First-principles data

DFT-r2SCAN predicts that ZrW₃N₄ [Pm3̄m, #221] has a formation energy per atom of -0.26 eV/atom.
As measured, KZnAs (P63/mmc) has a volume of 26.43 Å³/atom (diffraction). r2SCAN+rVV10 gives KZnAs [P6̄m2, #187] an atomic volume of 25.9 Å³ per atom.
r2SCAN+DMFT at 600 K with no U on the anions, paramagnetic, from the conductivity under 0.5 eV predicts that Ti3MoN4 [Pm-3m] has a plasma energy ħω_p from σ_1(ω) below 0.5 eV in dynamical mean-field theory of 6.51 eV.
DFT-r2SCAN gives MnRuSn [C2/m, #12] (remark: the magnetic order is undecided) a largest local moment of 3.93 μ_B, a saturation magnetisation μ_0M_s of 0.54 T, a magnitude of the spin polarization at the Fermi level of 17 % and a ferromagnetic stabilization energy relative to the lowest competing magnetic order of -7 meV per magnetic atom.
DFT-r2SCAN predicts that MnGaO3F [Imma] has an offset of the first spectral maximum above the first inflection of 0.5 eV.
r2SCAN+rVV10 gives Cu₂ZnSnTe₂Se₂ [P1, #1] a bulk modulus K of 60 GPa.
Meep, on r2SCAN+rVV10 predicts that In2BiTe [R-3m] has a dense-line contrast of the mask of 93.8 % and a reticle-induced offset in best focus between two pitches of 12.0 nm.
DFT-r2SCAN predicts that YPd₇As₂ [I4/mmm, #139] has a formation energy per atom of -0.61 eV/atom.
DFT-r2SCAN predicts that Sc6GeS3 [P21/m] has an electrical resistivity of a square nanowire 8 nm wide at room temperature (r2SCAN, with any SOC correction) of 163.5 micro-ohm cm, a Drude relaxation time at room temperature (r2SCAN, with any spin-orbit correction) of 9.3 fs, a r2SCAN Ziman electron-phonon resistivity at 77 K, SOC-corrected where applicable of 20.31 micro-ohm cm, a r2SCAN plasma frequency of 1.92 eV, a temperature coefficient of the phonon-limited resistivity at room temperature (r2SCAN, with any spin-orbit correction) of 0.373 % per K and a r2SCAN electrical resistivity anisotropy ratio (max/min, including any SOC correction) of 1.32.
DFT-r2SCAN predicts that antiperovskite Co₃ZnN has an atomic volume of 10.3 Å³ per atom.
r2SCAN+rVV10 predicts that the (001) facet of NaAs [P2₁/c, #14] has a surface formation energy of 0.39 J m-2.
DFT-HSE06 gives Mg₂TeO₅ [C2/c, #15] a computed E_g^dir of 4.69 eV, a volumetric mass density of 4.81 g/cc and an energy above the lowest-energy combination of other phases of 10 meV/atom.